According to PET-OMAD-S (machine-learned potential), AgInSe2 [R-3m] (+0.75% uniaxial strain along [1-100]) has a volume of 21.7 Å³ per atom. Measurements on unstrained AgInSe2 (I-42d) find a volume of 27.27 Å³/atom (diffraction). According to HSE06, β-MoGe2 [No. 139] (strained +3% in shear between [001] and [100]) has a density of states within about 0.2 eV of the Fermi level of 0.078 states/eV per atom, an energy relative to the unstrained cell of 7.461 meV/atom and a shear stress of 5.359 GPa. According to GAM, tantalum boride (Ta3B4) [No. 71] has a density of states within about 0.4 eV of the Fermi level of 0.253 states/eV per atom. At the PBEsol level, Ge3Sn3C2 [Pmm2] (remark: without LO-TO splitting) shows a highest zone-center phonon frequency of 695 cm⁻¹. At the GLLB-SC level, GeSiC2 [P-4m2] (at 4 GPa) shows a calculated band gap of 2.56 eV. At the PBEsol level, intermetallic MgPd5Al4 [No. 123] shows a density of states within about 0.2 eV of the Fermi level of 0.340 states/eV per atom, a shear modulus (Hill average) of 47.14 GPa, a Young's modulus (Hill average) of 127.6 GPa, an elastic constant C11 of 179.7 GPa, an elastic constant C12 of 127.1 GPa and an elastic constant C13 of 131.0 GPa. At the CHGNet 0.3.0 (machine-learned potential) level, TiAl3-type TaPd3 ((001) biaxial strain, ε_∥ = +3%, ε_⊥ = 0) shows an energy relative to the unstrained cell of 33.93 meV/atom and a mean in-plane stress, positive in tension of 10.91 GPa. At the r2SCAN level, silver indium telluride (AgInTe2) [No. 115] shows a bulk modulus of 42 GPa. As measured, AgInTe2 (chalcopyrite, I-42d) has a bulk modulus of 29.6 GPa. At the PBEsol level, titanium aluminum oxide (TiAlO3) [No. 148] (biaxial ε_∥ = +1%, (0001) plane) (remark: without LO-TO splitting) shows a highest zone-center phonon frequency of 702 cm⁻¹. According to PBEsol, Mg3Zn2S3Se2 [No. 160] (uniaxial [1-100] strain of -0.75%) has a lowest optical phonon at the zone centre (negative if imaginary) of 31.59 cm⁻¹, a mean electronic relative permittivity of 5.269 and a long-wavelength refractive index (mean over directions) of 2.296. At the PBEsol level, lanthanum platinum bismuth antimonide (La4Pt4Bi3Sb) [No. 44] (remark: without LO-TO splitting) shows a highest zone-center phonon frequency of 194 cm⁻¹. According to PET-OMat-S (machine-learned potential), rubidium chromium sulfide (RbCrS2) [No. 160] has a volume of 21.9 Å³ per atom. At the r2SCAN+rVV10 level, 2H-WSe2 [P63/mmc] shows a lattice constant a of 3.300 Å, a lattice constant c of 13.15 Å, a density of 9.155 g/cm³, a mean distance to the nearest neighbour of 2.530 Å and a mean distance from Se to its 3 nearest neighbours of 2.530 Å. In the lab, it shows a = 3.29, c = 12.95 Å (hexagonal) and a density of 9.2 g/cm³. According to HSE06, barium lanthanum ruthenium oxide (Ba2LaRuO6) [No. 148] (uniaxial [11-20] strain of +1%) (remark: not the ground state) has a volume of 15.6 Å³ per atom. In experiments on unstrained Ba2LaRuO6 (P-1), the volume is 15.59 Å³/atom (diffraction). At the HSE06 level, aluminum gallium telluride (AlGaTe3) [No. 9] (biaxial ε_∥ = +1%, (100) plane) shows a volume of 33.0 Å³ per atom. According to N12, intermetallic AuInAg2 [No. 123] (fixed AuInSn2 cell) has a density of states within about 0.2 eV of the Fermi level of 0.369 states/eV per atom. At the r2SCAN level, indium tin antimonide (InSnSb) [No. 186] (uniaxial [0001] strain of -2.4%) shows an energy relative to the unstrained cell of 2.275 meV/atom and a uniaxial stress, positive in tension of -1.033 GPa. At the PET-MAD-S 1.6 (machine-learned potential) level, Ba4N2HI [R-3m] (+2.25% uniaxial strain along [0001]) shows a volume of 28.1 Å³ per atom. At the r2SCAN level, intermetallic CdPt2In [No. 25] shows a density of 14.75 g/cm³, a mean distance to the nearest neighbour of 2.834 Å, a lattice constant a of 2.950 Å, a lattice constant b of 4.822 Å, a lattice constant c of 4.885 Å and a mean distance from the Cd site to its 12 nearest neighbours of 2.929 Å. At the rVV10 level, titanium tin selenide (TiSn2Se6) [No. 12] (remark: without LO-TO splitting) shows a highest zone-center phonon frequency of 243 cm⁻¹. According to N12, zinc indium gallium selenide (ZnInGaSe4) [No. 82] has a bulk modulus of 37 GPa. According to r2SCAN, K2B2ZrO6 [R-3m] has a formation energy of -2.88 eV per atom. According to r2SCAN+SOC, Ga6P3NSb2 [No. 8] (remark: doubtful: it includes the strain energy of another functional's geometry) has an energy of mixing from Ga3P2Sb and Ga3N2Sb in the Cm structure of 59.45 meV/atom. At the PBEsol level, strontium thorium copper sulfide (Sr2ThCu2S5) [No. 12] shows a lowest optical phonon at the zone centre (negative if imaginary) of 55.61 cm⁻¹. According to r2SCAN, Ca5B3O9F [Cm] (at 6 GPa) has a calculated smallest direct gap of 5.214 eV. At the r2SCAN level, BaSrTa2N2S4 [No. 107] shows a volume of 20.3 Å³ per atom. According to GAM, intermetallic Ti6Nb2Pd3Pt [No. 107] has a density of states within about 0.4 eV of the Fermi level of 1.381 states/eV per atom. At the r2SCAN-L level, Zr3MoC2N2 [P-6m2] shows a density of states within about 0.2 eV of the Fermi level of 0.251 states/eV per atom. At the PBEsol0 level, lead tin oxide (Pb3SnO6) [No. 148] shows a calculated smallest direct gap of 3.384 eV. At the r2SCAN+D3(BJ) level, WMoSe2S2 [No. 1] shows a formation energy of -0.86 eV per atom. According to optB88-vdW, Sn3GeS2Se6 [No. 156] (uniaxial [1-100] strain of +2.4%) has a lowest optical phonon at the zone centre (negative if imaginary) of 15.49 cm⁻¹. According to PBEsol, BiSb3Ge2O10 [No. 1] has a formation energy of -1.45 eV per atom.